MACE-MPA-0 (machine-learned potential) run on hexagonal NbCu2 [P6/mmm] finished: atomic volume = 14.0 A^3/atom
PBEsol+D3(BJ) run on orthorhombic CS2 [Pnma] finished: atomic volume = 23.3 A^3/atom
HSE run on rock-salt TaC, (111) biaxial strain, ε = -3.6% finished: atomic volume = 10.5 A^3/atom; vs experimental value: unstrained TaC (Fm-3m): volume 11.04 Å³/atom (diffraction)
r²SCAN run on cubic TaPd [Pm-3m] finished: atomic volume = 16.5 A^3/atom
DFT-LDA run on monoclinic SbCl5 [P21/c] finished: atomic volume = 24.8 A^3/atom; vs experimental value: volume 27.27 Å³/atom (diffraction)
PET-OMat-S (machine-learned potential) run on rhombohedral YNiAl4Ga2 [R-3m] finished: atomic volume = 18.9 A^3/atom
GGA-PBEsol run on cubic PbS2 [Fm-3m] finished: atomic volume = 24.5 A^3/atom
SevenNet-0 (machine-learned potential) run on MnNi2 [P21/m], +1.5% uniaxial strain along [100] finished: atomic volume = 11.4 A^3/atom